{"compound": "Zr2N2ClBr", "space_group": "Pmm2", "system": "+1.6% biaxial strain in the (001) plane", "method": "HSE06@PBE", "theoretical band gap [eV]": 2.96}
{"compound": "ZrMoN2", "space_group": "R-3m, No. 166", "method": "DFT (PBEsol)", "volume [Å³/atom]": 10.8}
{"compound": "Cu2SnGeO4", "space_group": "Cm, No. 8", "method": "r²SCAN+rVV10", "density of states within about 0.2 eV of the Fermi level [states/eV per atom]": 0.278}
{"compound": "Nb", "space_group": "Im-3m", "method": "GFN1-xTB (tight binding)", "volume [Å³/atom]": 19.1, "measured": "volume = 18.56 Å³/atom (diffraction)"}
{"compound": "BaZnBiF", "space_group": "P4/nmm, No. 129", "method": "DFT (PBE)", "remark": "doubtful: the cell is unstable against strain in DFT", "elastic constant C11 [GPa]": 68.16, "elastic constant C12 [GPa]": 29.33, "elastic constant C13 [GPa]": 26.88, "elastic constant C33 [GPa]": 41.36, "elastic constant C44 [GPa]": -18.34}
{"compound": "rock salt NaF", "system": "at a pressure of 4 GPa", "method": "r2SCAN meta-GGA", "melting point [K]": 1704, "measured": "NaF (villiaumite, Fm-3m) at ambient pressure: melting point = 992 °C"}
{"compound": "CdTe", "method": "PBE0@PBE", "theoretical smallest direct gap [eV]": 2.013, "measured": "band gap = 1.44 eV"}
{"compound": "Pt5InSi", "space_group": "P4/mmm, No. 123", "method": "DFT (PBE)", "density [g/cm³]": 16.29, "mean distance to the nearest neighbour [Å]": 2.570, "lattice constant a [Å]": 3.993, "lattice constant c [Å]": 7.148, "mean distance from the Si site to its 8 nearest neighbours [Å]": 2.469}
{"compound": "ZrTe2I2", "system": "2D slab", "method": "BLYP", "electron affinity [eV]": 4.08}
{"compound": "TiVHfS6", "system": "2D slab", "method": "DFT (PBEsol)", "work function [eV]": 5.76}
{"compound": "LaC6", "space_group": "Pm-3m, No. 221", "method": "DFT (PBEsol)", "density of states within about 0.2 eV of the Fermi level [states/eV per atom]": 0.496}
{"compound": "NaCl", "method": "DFT (PBE)", "volume [Å³/atom]": 23.0, "measured": "volume = 22.19 Å³/atom (diffraction)"}
{"compound": "Ga4Al2PAs5", "space_group": "P3m1, No. 156", "method": "PBE0", "theoretical band gap [eV]": 2.32}
{"compound": "TiSnSe4", "space_group": "Imma, No. 74", "method": "DFT-LDA", "density of states within about 0.4 eV of the Fermi level [states/eV per atom]": 0.392}
{"compound": "C", "space_group": "R-3m, No. 166", "system": "-0.8% (0001) biaxial strain", "method": "rev-vdW-DF2", "lowest optical phonon at the zone centre (negative if imaginary) [cm⁻¹]": 17.30}
{"compound": "CoPtAl2", "space_group": "P4/mmm, No. 123", "system": "-1% (001) biaxial strain", "method": "CHGNet 0.3.0 (machine-learned potential)", "energy relative to the unstrained cell [meV/atom]": 1.405, "mean in-plane stress, positive in tension [GPa]": -1.722}